First-principles data

With LAK, we obtain for LuN (Fm-3m) an a-axis length of 4.787 angstrom. In the lab, it shows a = 4.76 Å (powder).

With vdW-DF3-opt2, we obtain for euclase (BeAlSiO₄(OH)) an elastic stiffness coefficient c33 of 308 GPa, an elastic stiffness coefficient c44 of 103 GPa and an elastic stiffness coefficient c66 of 76.8 GPa.

With GGA-PBEsol, we obtain for Cu3Au-type ScPt₃ a formation energy of -1.07 eV atom⁻¹. Experimentally, ScPt3 (Pm-3m) has a formation enthalpy of -380 kJ/mol.

Calculations on cubic CaTiO3 (Pm-3m) with HSE06+D3 yield a formation energy of -3.31 eV atom⁻¹. As measured, CaTiO3 (Pnma) has a formation enthalpy of -1660.6 kJ/mol (298 K).

With LC-ωPBE, we obtain for rhombohedral BiI3 (R-3) (on the r2SCAN+rVV10 structure) a computed E_gap of 7.33 eV. Experiment gives BiI3 (R-3) a band gap of 1.7 eV (direct).

Calculations on chalcopyrite AgInTe₂ with PBE+D3 yield a computed minimum vertical gap between the valence and conduction bands of 0.15 eV. As measured, it has a smallest direct gap of 1.12 eV (300 K, absorption).

Calculations on α-CuInSe₂ with revPBE+D3 yield an elastic stiffness coefficient c33 of 77.8 GPa, an elastic stiffness coefficient c44 of 29.6 GPa and an elastic stiffness coefficient c66 of 29.4 GPa.

With B3LYP, we obtain for rock salt EuS (Fm3̄m) a highest vibrational frequency at Γ including longitudinal-transverse optical splitting of 253 cm-1 and an ωLO(q → 0) of 253 cm-1. As measured, it has a zone-centre LO phonon of 278 cm⁻¹ (cubic, 2 K, IR measurement).

Calculations on MnPSe₃ (R3̄) (structure from r2SCAN with the rVV10 vdW correction) with r2SCANh yield a computed E_gap of 2.37 eV. In experiments on it, the band gap is 2.27 eV (rhombohedral van der Waals layered, optical absorption).

Calculations on Cr₂SiO₄ (Fddd) with HSE06+D3 (remark: D3 may have made this false; in its own antiferromagnetic order) yield a magnetization M of 0.00 μB/atom.

With r2SCAN+rVV10, we obtain for zinc-blende BeSe (F-43m) a cohesive energy per atom of 4.24 eV atom⁻¹. In the lab, it shows a cohesive energy of 725 kJ/mol, or 3.76 eV per atom (heats of formation).

With r2SCANh, we obtain for Cs₂SnP₂Se₆ (P2₁/c) a mean atomic volume of 34.6 Å³/atom. Experiment gives it a volume of 32.97 Å³/atom (293 K, diffraction).